## In8TeS2Se5, 2D sheet
r2SCAN+D3(BJ)-ATM results
remark: doubtful
ionization potential: 6.10 eV

## antifluorite dipotassium polonide, (1 1 1) face, thickness t = 19.1 Å
WC results
ionization potential: 3.50 eV

## ScY2N3 (Immm, #71), (0 1 0) face, thickness t = 4.8 Å
DFT (PBEsol) results
ionization potential: 3.00 eV

## HoKS2 (R-3m, #166), (11-20) face, thickness t = 4.0 Å
DFT (PBEsol) results
remark: not the ground state
ionization potential: 4.95 eV

## WLiRbO4 (I-4, #82), (1 0 0) face, thickness t = 8.6 Å
r2SCAN meta-GGA results
ionization potential: 7.32 eV

## Al3GaP3As (P3m1, #156), (11-20) face, thickness t = 3.9 Å
HSE06 hybrid DFT results
ionization potential: 6.36 eV

## La4N2SSe2 (C2/m), (010) surface, 4.0 Å film
r2SCAN meta-GGA results
ionization potential: 3.70 eV

## ZnCN2 (zinc carbodiimide) (I-42d, #122), (1 1 0) face, thickness t = 6.2 Å
HISS results
remark: doubtful: the cells may differ in a second way, such as a distortion that only some of them made, so their differences needn't come from the stated change
ionization potential: 7.48 eV

## RbAgHgTe2 (C2/m), (100) surface, 13.7 Å film
DFT-LDA results
ionization potential: 4.12 eV

## CoAsO4 (C2/m), sheet, 2 layers
HSE06+D3 results
ionization potential: 9.51 eV

## HfCu2S3 (P2_1/m, #11), (1 0 0) face, thickness t = 12.1 Å
rev-vdW-DF2 results
ionization potential: 5.11 eV

## Sb2Se3 (antimony(III) selenide) (P2_1/m, #11), (0 1 0) face, thickness t = 6.0 Å
DFT (PBEsol) results
ionization potential: 5.64 eV
measured: Sb2Se3 (orthorhombic, Pbnm setting, Pnma): ionisation energy = 5.13 eV ((100) face, XPS valence band edge and secondary electron cut-off)

## CdMgSeTe (Cc, #9), (0 1 0) face, thickness t = 17.6 Å
HSE06 hybrid DFT results
ionization potential: 6.27 eV

## TlHBr2 (I4/mcm, #140), (1 0 0) face, thickness t = 14.7 Å
r2SCAN meta-GGA results
ionization potential: 6.28 eV

## HgMgS2 (Cm, #8), (0 1 0) face, thickness t = 3.8 Å
WC results
ionization potential: 5.77 eV

## Zn2Cd2KAs3 (R-3m, #166), (11-20) face, thickness t = 8.4 Å
SG4 results
ionization potential: 3.94 eV

## EuCl2 (europium dichloride) (Pnma, #62), (0 1 0) face, thickness t = 8.8 Å
HSE03 results
ionization potential: 5.33 eV

## In2SeS (P63mc), sheet, 1 layer
rVV10 results
remark: doubtful
ionization potential: 6.40 eV

## Cs2TeO2F4 (C2/m, #12), (0 1 0) face, thickness t = 6.3 Å
HSE12s results
ionization potential: 7.21 eV

## NiLi2O2, thin film exposing the (0001) face, approximately 10 Å thick
DFT (PBEsol) results
ionization potential: 2.43 eV

## ZrSSe (Pmn21), sheet, 5 layers
DFT-LDA results
remark: doubtful: the result may owe much to the strain of another method's geometry
ionization potential: 5.90 eV

## HfCdF6 (Fm-3m, #225), (0 0 1) face, thickness t = 12.6 Å
optPBE-vdW results
ionization potential: 9.83 eV

## MgS (P42/mnm), (101) surface, 10.5 Å film
TASK results
ionization potential: 6.56 eV

## Sr2YTaO6 (strontium yttrium tantalate) (P2_1/c, #14), (0 1 0) face, thickness t = 8.8 Å
r2SCAN+D3(BJ)-ATM results
ionization potential: 5.80 eV

## SnHgCs2Te4 (I-42m, #121), (1 0 0) face, thickness t = 4.5 Å
HSE06 hybrid DFT results
ionization potential: 5.45 eV

## Ag4TeO5 (I4/m, #87), (0 0 1) face, thickness t = 7.8 Å
DFT (PBEsol) results
ionization potential: 5.49 eV

## In6Ga2TeSe7, Hg substituting for In (site 3 of 6) in a sheet, 1 in 12
r2SCAN meta-GGA results
ionization potential: 5.89 eV

## KRhF6, (11-20) film, about 8 Å thick, with Br for the outermost F
HSE06 hybrid DFT results
ionization potential: 6.70 eV

## Mg2C (magnesium methanide) (Fm-3m, #225), (1 1 1) face, thickness t = 15.7 Å
HSE12s results
ionization potential: 3.22 eV

## GaInAs2 (Pmc2_1, #26), (0 1 0) face, thickness t = 21.6 Å
r2SCAN+D3(BJ) results
ionization potential: 4.91 eV

## Zn2Hg2S3Se (Cm, #8), (0 1 0) face, thickness t = 4.0 Å
WC results
ionization potential: 5.83 eV

## AgBO2 (silver metaborate) (I-42d, #122), (1 1 0) face, thickness t = 11.5 Å
DFT-LDA results
ionization potential: 6.05 eV